Calculations on BaFe₂O₄ (#36) with r²SCAN linear response, mean field yield a linear-response MFA antiferromagnetic transition temperature T_N of 1562 K.
Calculations on U₂TaC₂ (#12) (without spin polarization) with r2SCAN yield a mass density of 15.89 g/cm3, a cohesive energy (E_coh) of 7.26 eV per atom and a N(E_F) of 1.068 per eV per atom.
With r2SCAN, we obtain for WPt (P4/mmm) a shear elastic modulus of 157 GPa and a Young's modulus E of 406 GPa.
With r2SCAN, we obtain for LiSr₃NbO₆ (#167) a mass density of 4.92 g/cm3, an energy relative to the most stable decomposition products of -13 meV/atom and a cohesive energy (E_coh) of 5.78 eV per atom.
With r2SCAN, we obtain for GdIr₅ (#191) a magnetic moment of 1.15 Bohr magnetons per atom.
Calculations on CeRuAl (#189) with r2SCAN yield an enthalpy of formation of -0.57 eV per atom.
With derived from the RPA on formation and cohesion (on PBEsol's orbitals), we obtain for ScZrB₄ (#191) a RPA heat of formation per unit mass of 3.150 kJ/g.
Calculations on Co₂Ga₅Ge (#12) with r2SCAN yield a magnetic moment of 0.04 Bohr magnetons per atom.
With r²SCANh, we obtain for defect chalcopyrite ZnAl₂Se₄ a computed min. direct gap of 3.46 eV, a mass density of 4.28 g/cm3 and an energy relative to the most stable decomposition products of -30 meV/atom. In the lab, it shows a band gap of 3.52 eV (13 K, optical energy gap) and a density of 4.37 g/cm³ (chalcopyrite type).
With r²SCAN+rVV10, we obtain for stannite-type Cu₂CdSnSe₄ an enthalpy of formation of -0.43 eV per atom.
With r2SCAN, we obtain for RbNiO₂ (#122) a mass density of 4.59 g/cm3, an energy relative to the most stable decomposition products of 80 meV/atom and a cohesive energy (E_coh) of 4.02 eV per atom.
Calculations on PuZr₂Si₂Te₂ (#139) with PBE yield a mass density of 7.98 g/cm3, an energy relative to the most stable decomposition products of 176 meV/atom, a cohesive energy (E_coh) of 5.04 eV per atom and a N(E_F) of 0.92 per eV per atom.